First-principles data

compound  symmetry  system  functional  result  measured
rhombohedral ZnSiPAs  #160  ε_biax = -2% in the (0001) plane  PBE  lattice parameter a 3.825 Å; unit-cell parameter c 19.31 Å; density 4.058 g/cm^3; nearest-neighbor distance averaged over all atoms 2.338 Å; shortest As nearest-neighbour distance 2.303 Å; largest As–ligand distance in the first coordination shell 2.360 Å  -
hexagonal Zr3Fe4Sb2  #189  at p = 3 GPa  PBEsol  lattice parameter a 6.519 Å; unit-cell parameter c 3.916 Å; density 8.533 g/cm^3; nearest-neighbor distance averaged over all atoms 2.470 Å; shortest Zr nearest-neighbour distance 2.436 Å; largest Zr–ligand distance in the first coordination shell 2.436 Å  -
CrNb2CN2  Immm  +3.6% biaxial strain in the (001) plane  PBEsol  lattice parameter a 3.174 Å; b-axis length 4.437 Å; unit-cell parameter c 8.953 Å; density 7.318 g/cm^3; nearest-neighbor distance averaged over all atoms 2.134 Å; shortest N nearest-neighbour distance 2.113 Å  -
MnS2  Fd-3m  -  PBEsol  lattice parameter a 9.360 Å; density 3.857 g/cm^3; nearest-neighbor distance averaged over all atoms 2.304 Å; shortest Mn nearest-neighbour distance 2.304 Å; largest Mn–ligand distance in the first coordination shell 2.304 Å  MnS2 (pyrite type (C2), Pa-3): density 3.465 g/cm³
tetragonal KMgSb  #129  ε_biax = -3% in the (110) plane  LDA  lattice parameter a 4.694 Å; unit-cell parameter c 7.807 Å; density 3.579 g/cm^3; nearest-neighbor distance averaged over all atoms 3.047 Å; shortest Mg nearest-neighbour distance 2.858 Å; largest Mg–ligand distance in the first coordination shell 2.858 Å  unstrained KMgSb (P4/nmm): a = 4.812, c = 8.202 Å (diffraction)
monoclinic ordered Zr0.5Ti0.5Se2  #10  ε_biax = +1% in the (100) plane  PBE+D3(BJ)  lattice parameter a 5.894 Å; b-axis length 3.649 Å; unit-cell parameter c 6.328 Å; density 5.551 g/cm^3; nearest-neighbor distance averaged over all atoms 2.593 Å; shortest Se nearest-neighbour distance 2.577 Å  -
rhombohedral TlBiS2  #166  at p = 1 GPa  r2SCAN  lattice parameter a 4.096 Å; unit-cell parameter c 22.08 Å; density 7.414 g/cm^3; nearest-neighbor distance averaged over all atoms 2.920 Å; shortest S nearest-neighbour distance 2.836 Å; largest S–ligand distance in the first coordination shell 3.172 Å  TlBiS2 (R-3m) at ambient pressure: a = 4.104, c = 21.93 Å (X-ray diffraction)
trigonal ordered MgS0.5Se0.5  #156  at p = 1 GPa  PBE  lattice parameter a 4.125 Å; unit-cell parameter c 6.632 Å; density 2.713 g/cm^3; nearest-neighbor distance averaged over all atoms 2.483 Å; shortest Se nearest-neighbour distance 2.544 Å; largest Se–ligand distance in the first coordination shell 2.585 Å  -
orthorhombic BaEu2Zr2Te7  #66  -  PBE+U  lattice parameter a 8.125 Å; b-axis length 27.40 Å; unit-cell parameter c 7.919 Å  -
orthorhombic NbMoO5  #38  -  PBEsol  lattice parameter a 3.795 Å; b-axis length 3.829 Å; unit-cell parameter c 12.87 Å; density 4.772 g/cm^3; nearest-neighbor distance averaged over all atoms 1.896 Å  -
tetragonal PbZnTe2  #140  at p = 8 GPa  PBE  lattice parameter a 7.641 Å; unit-cell parameter c 6.866 Å; density 8.745 g/cm^3; nearest-neighbor distance averaged over all atoms 2.811 Å; shortest Te nearest-neighbour distance 2.657 Å; largest Te–ligand distance in the first coordination shell 2.657 Å  -
monoclinic ScGaAl4N6  #8  -  PBEsol  lattice parameter a 11.57 Å; b-axis length 3.184 Å; unit-cell parameter c 7.500 Å; density 3.791 g/cm^3; nearest-neighbor distance averaged over all atoms 1.909 Å; β (conventional cell) 103.5 deg  -
chalcopyrite AgGaS2  I-42d  -  LDA  lattice parameter a 5.590 Å; unit-cell parameter c 10.50 Å; density 4.893 g/cm^3; nearest-neighbor distance averaged over all atoms 2.331 Å; shortest Ga nearest-neighbour distance 2.287 Å; largest Ga–ligand distance in the first coordination shell 2.287 Å  a = 5.743, c = 10.26 Å (diffraction), density 4.72 g/cm³ (chalcopyrite, X-ray)
hexagonal KSnAs  #186  -  PBEsol  lattice parameter a 4.103 Å; unit-cell parameter c 12.74 Å; density 4.162 g/cm^3; nearest-neighbor distance averaged over all atoms 2.903 Å  a = 4.1, c = 12.824 Å (298 K, powder XRD)
Al4Te2SeS  P3m1  -3% biaxial strain in the (0001) plane  PBE+D3(BJ)  lattice parameter a 3.740 Å; unit-cell parameter c 16.78 Å; density 3.872 g/cm^3; nearest-neighbor distance averaged over all atoms 2.495 Å; shortest Se nearest-neighbour distance 2.457 Å; largest Se–ligand distance in the first coordination shell 2.457 Å  -
PbAs2S2Te2  R-3m  -  rVV10  lattice parameter a 4.067 Å; unit-cell parameter c 39.57 Å; density 5.945 g/cm^3; nearest-neighbor distance averaged over all atoms 2.861 Å  -
orthorhombic AlB3N4  #25  -  PBE+D3(BJ)  lattice parameter a 2.639 Å; b-axis length 6.643 Å; unit-cell parameter c 4.705 Å; density 2.324 g/cm^3; nearest-neighbor distance averaged over all atoms 1.499 Å; shortest B nearest-neighbour distance 1.366 Å  -
trigonal ordered Ga0.5Al0.5N  #156  -  PBEsol  lattice parameter a 3.148 Å; unit-cell parameter c 5.100 Å; density 4.731 g/cm^3; nearest-neighbor distance averaged over all atoms 1.910 Å; shortest Al nearest-neighbour distance 1.899 Å; largest Al–ligand distance in the first coordination shell 1.907 Å  -
monoclinic MnPS3  #12  -  rev-vdW-DF2  lattice parameter a 5.994 Å; b-axis length 10.39 Å; unit-cell parameter c 6.696 Å; density 3.034 g/cm^3; nearest-neighbor distance averaged over all atoms 2.149 Å; β (conventional cell) 107.2 deg  a = 6.083, b = 10.534, c = 6.801 Å (powder XRD refinement, on the paper's own axes)
hexagonal Sr3WV2O9  #194  -  PBE+U  lattice parameter a 5.676 Å; unit-cell parameter c 14.22 Å  -
ordered W0.5Mo0.5STe  -  free-standing 2D crystal  r2SCAN  lattice parameter a 3.379 Å; b-axis length 5.798 Å; nearest-neighbor distance averaged over all atoms 2.507 Å; z_max − z_min of the atomic positions 3.671 Å; shortest Mo nearest-neighbour distance 2.434 Å; largest Mo–ligand distance in the first coordination shell 2.725 Å  -
rhombohedral GeSi6  #160  -  PBEsol  lattice parameter a 3.865 Å; unit-cell parameter c 66.22 Å; density 2.805 g/cm^3; nearest-neighbor distance averaged over all atoms 2.357 Å; shortest Ge nearest-neighbour distance 2.378 Å; largest Ge–ligand distance in the first coordination shell 2.400 Å  -
tetragonal LaYAl2O6  #121  -  r2SCAN  lattice parameter a 5.272 Å; unit-cell parameter c 7.549 Å; density 5.980 g/cm^3; nearest-neighbor distance averaged over all atoms 1.998 Å  -
tetragonal Cs3Fe2F7  #139  -  PBE+U  lattice parameter a 4.408 Å; unit-cell parameter c 23.10 Å  -
monoclinic BiSb  #11  -  PBE  lattice parameter a 4.772 Å; b-axis length 4.476 Å; unit-cell parameter c 6.538 Å; density 7.894 g/cm^3; nearest-neighbor distance averaged over all atoms 2.994 Å; β (conventional cell) 94.88 deg  BiSb (R-3m): density 8.392 g/cm³ (284.15 K, specific gravity of Bi-Sb alloy)
SnPb2SiGe4  Amm2  -  r2SCAN  lattice parameter a 4.286 Å; b-axis length 8.569 Å; unit-cell parameter c 12.28 Å; density 6.274 g/cm^3; nearest-neighbor distance averaged over all atoms 2.559 Å; shortest Sn nearest-neighbour distance 2.614 Å  -
orthorhombic EuEr2O4  #62  -  PBE+U  lattice parameter a 10.09 Å; b-axis length 3.391 Å; unit-cell parameter c 11.89 Å  a = 10.026 Å (powder X-ray diffraction, on the paper's own axes)
Hf6CN5  P-3m1  -0.5% uniaxial strain along [1-100]  r2SCAN  lattice parameter a 3.198 Å; unit-cell parameter c 15.69 Å; density 13.73 g/cm^3; nearest-neighbor distance averaged over all atoms 2.251 Å; shortest Hf nearest-neighbour distance 2.243 Å; largest Hf–ligand distance in the first coordination shell 2.310 Å  -
monoclinic TiTa2NbC4  #10  ε_biax = -0.75% in the (001) plane  r2SCAN  lattice parameter a 5.394 Å; b-axis length 3.119 Å; unit-cell parameter c 5.459 Å; density 10.54 g/cm^3; nearest-neighbor distance averaged over all atoms 2.205 Å; shortest Ta nearest-neighbour distance 2.202 Å  -
trigonal In2Ga3AlN6  #156  ε_biax = +1.6% in the (11-20) plane  PBE  lattice parameter a 3.350 Å; unit-cell parameter c 16.57 Å; density 5.742 g/cm^3; nearest-neighbor distance averaged over all atoms 1.997 Å; shortest N nearest-neighbour distance 1.916 Å; largest N–ligand distance in the first coordination shell 2.226 Å  -
monoclinic ordered CsO3I0.5Br0.5  #8  ε_biax = -2% in the (001) plane  PBEsol  lattice parameter a 6.411 Å; b-axis length 6.327 Å; unit-cell parameter c 9.476 Å; density 4.914 g/cm^3; nearest-neighbor distance averaged over all atoms 2.031 Å; shortest O nearest-neighbour distance 1.678 Å  -
monoclinic LiBiV2O7  #5  -  PBEsol  lattice parameter a 7.114 Å; b-axis length 8.733 Å; unit-cell parameter c 4.918 Å; density 4.730 g/cm^3; nearest-neighbor distance averaged over all atoms 1.788 Å; β (conventional cell) 98.98 deg  -